Simulation summary

formula	symmetry	case	theory	remark	result	measured
DyTlSe$_{2}$	R-3m	point defect Zr$_{Dy}$	DD-RSH-CAM	4f levels left out	transition level above valence band (+1/0) 1.09 eV; transition level below conduction band (+1/0) 0.74 eV; transition level above valence band (0/-1) 1.61 eV; transition level below conduction band (0/-1) 0.23 eV	-
Bi(0001) on CaF2(110) (fluorite structure)	-	-	r2SCAN+rVV10	-	spacing 3.01 Å	-
CePO4	P21/c	-	SCAN	-	spin moment of Ce 0.95 μB	-
CuMg14AlO16	Pmmm	-	r2SCAN with spin–orbit coupling	The undoped crystal's own electrons and holes change the coefficient by 10 μV/K or more up to 10¹⁸ per cm³ at 900 K, and the second set's often at heavier doping and lower temperature too. Those values hang on the gap, and on giving electrons and holes the same relaxation time. r2SCAN usually makes a gap too narrow. HSE06 gives these bands a gap of 2.64 eV	undoped Seebeck coefficient (a, 600 K) -566 μV/K; undoped Seebeck coefficient (b, 600 K) -1062 μV/K; undoped Seebeck coefficient (c, 600 K) -1066 μV/K	-
Zn$_{5}$Au$_{2}$Sr	Immm	-	r2SCAN	-	field gradient Vzz (Au) -13.3 ×10²¹ V/m²; field gradient's asymmetry (Au) 0.54	-
Ag2BeSiTe4	I-4	-	r2SCAN+rVV10 and r2SCAN	-	hole polaron mass 0.34 m_e	-
Sr$_{4}$OF$_{6}$	P4$_{2}$/nmc	mobile holes (h⁺)	r2SCAN with spin–orbit coupling	The holes are so heavy that they may hop rather than move in bands, which the calculation assumes	highest power factor over relaxation time (300 K) 2.5 ×10¹⁰ W/(m K² s); highest power factor over relaxation time (600 K) 1.6 ×10¹⁰ W/(m K² s); highest power factor over relaxation time (900 K) 1.1 ×10¹⁰ W/(m K² s)	-
Ga$_{4}$PtIr$_{3}$La$_{2}$	P-4m2	-	r2SCAN	-	field gradient Vzz (Pt) 19.2 ×10²¹ V/m²; field gradient's asymmetry (Pt) 0.00	-
In$_{6}$Au$_{2}$Sr	P4/mmm	-	r2SCAN	-	quadrupole coupling size (Au) 269 MHz; highest NQR line (Au) 134 MHz	-
GeH on BiTeBr	-	-	r2SCAN+rVV10 with HSE06 band edges	unreliable, as it has next to no gap	electron barrier from the lower sheet into the upper 2.527 eV	-
Li2Sb	P-62c	holes	HSE06 with spin–orbit coupling	-	Seebeck coefficient at 600 K (doping 1e+19 per cm³) 8 μV/K; Seebeck coefficient at 600 K (doping 1e+21 per cm³) 0 μV/K	-
Mg$_{2}$LaH$_{7}$	P4$_{1}$2$_{1}$2	-	GW (G0W0 from r2SCAN)	-	calculated band gap 4.15 eV	-
Sc$_{6}$AuSe$_{5}$	C2/m	-	r2SCAN	-	field gradient Vzz (Au) 2.85 ×10²¹ V/m²; field gradient's asymmetry (Au) 0.84; quadrupole coupling size (Au) 37.8 MHz; highest NQR line (Au) 21.0 MHz	-
SnCd$_{2}$SiAs$_{4}$	I-42m	-	HSE06 with spin–orbit coupling	-	undoped Seebeck coefficient (a, 300 K) -129 μV/K; undoped Seebeck coefficient (a, 600 K) -108 μV/K; undoped Seebeck coefficient (a, 900 K) -101 μV/K; undoped Seebeck coefficient (c, 300 K) -133 μV/K; undoped Seebeck coefficient (c, 600 K) -100 μV/K; undoped Seebeck coefficient (c, 900 K) -86 μV/K	-
AgInS2	Pna21	interstitial In	HSE06	further charges may be stable	transition level above valence band (+3/+1) 1.02 eV; transition level below conduction band (+3/+1) 0.58 eV	-
AlZn$_{2}$AuBa	Imm2	-	r2SCAN	-	field gradient Vzz (Au) 14.7 ×10²¹ V/m²; field gradient's asymmetry (Au) 0.30	-
AuCa$_{3}$	Pnma	-	r2SCAN	-	field gradient Vzz (Au) 12.8 ×10²¹ V/m²; field gradient's asymmetry (Au) 0.76; quadrupole coupling size (Au) 169 MHz; highest NQR line (Au) 92.4 MHz	-
BePt$_{2}$Nb	P4/mmm	-	r2SCAN	-	field gradient Vzz (Nb) -1.09 ×10²¹ V/m²; quadrupole coupling size (Nb) 8.43 MHz; highest NQR line (Nb) 1.40 MHz; field gradient Vzz (Pt) -9.28 ×10²¹ V/m²; field gradient's asymmetry (Pt) 0.00	-
Ir$_{2}$TaZr	Pmma	-	r2SCAN	-	field gradient's asymmetry (Ta) 0.23	-
Ga$_{13}$Nb$_{5}$	Cmmm	-	HSE06 with spin–orbit coupling	-	undoped conductivity over relaxation time (c, 300 K) 270 ×10¹⁸ per Ω m s; undoped conductivity over relaxation time (c, 600 K) 270 ×10¹⁸ per Ω m s; undoped conductivity over relaxation time (c, 900 K) 260 ×10¹⁸ per Ω m s	-
Pd$_{5}$CrSe	P4/mmm	-	r2SCAN with spin–orbit coupling	-	magnetic anisotropy constant 1.07 MJ/m³; magnetic anisotropy energy 0.74 meV per magnetic atom	-
Zr$_{4}$O$_{5}$N$_{2}$	I4cm	-	r2SCAN	-	hole polaron mass 3.8 m_e	-
AuPtPd$_{4}$	P4/mmm	-	r2SCAN with spin–orbit coupling	-	orbital moments (spins along c, Pt) 0.124 μB; orbital moments (spins along [110], Pt) 0.188 μB; orbital moments (spins along [110], Au) 0.006 μB	-
FeNi$_{2}$Se$_{4}$	C2/m	-	r2SCAN	-	spin wave stiffness 1090 meV Å²; exchange stiffness 6.1 pJ/m	-
Ir$_{2}$Ba$_{2}$As$_{2}$N	P-1	-	r2SCAN	-	quadrupole coupling size (Ir) 89.6 MHz; highest NQR line (Ir) 46.0 MHz	-
CdBa$_{2}$B$_{6}$O$_{12}$	R-3	T/K = 300	r2SCAN	-	lattice thermal conductivity (c) 2.2 W/(m K)	-
Sr$_{4}$Se$_{3}$S	R-3m	-	r2SCAN+rVV10 and r2SCAN	-	hole polaron mass 1.2 m_e	-
briartite (FeCu$_{2}$GeS$_{4}$)	-	point defect Va$_{Ge}^{0}$, Ge-rich conditions	r2SCAN	ends as Fe on Ge's site beside a vacancy of Fe	formation energy 1.56 eV	-
IrRh$_{2}$Fe	Cm	-	r2SCAN	-	field gradient Vzz (Ir) -1.69 ×10²¹ V/m²; field gradient's asymmetry (Ir) 0.82; quadrupole coupling size (Ir) 33.3 MHz; highest NQR line (Ir) 18.4 MHz	-
CoNi4Ir2	C2/m	-	r2SCAN	-	quadrupole coupling size (Ir) 45.9 MHz; highest NQR line (Ir) 24.7 MHz	-
cubic pyrochlore AgSbO$_{3}$	-	using the r²SCAN-relaxed structure	G0W0 and the Wannier-Mott model, for the lowest exciton, which may be dark or indirect	with the binding by the Wannier–Mott model	calculated optical gap 2.53 eV	optical gap = 2.3 eV (at room temperature, by spectroscopic ellipsometry, on a polished pressed pellet)
HfHgCsTe$_{3}$	P-1	-	r2SCAN+rVV10	-	field gradient Vzz (Hg) -22.6 ×10²¹ V/m²; field gradient's asymmetry (Hg) 0.43	-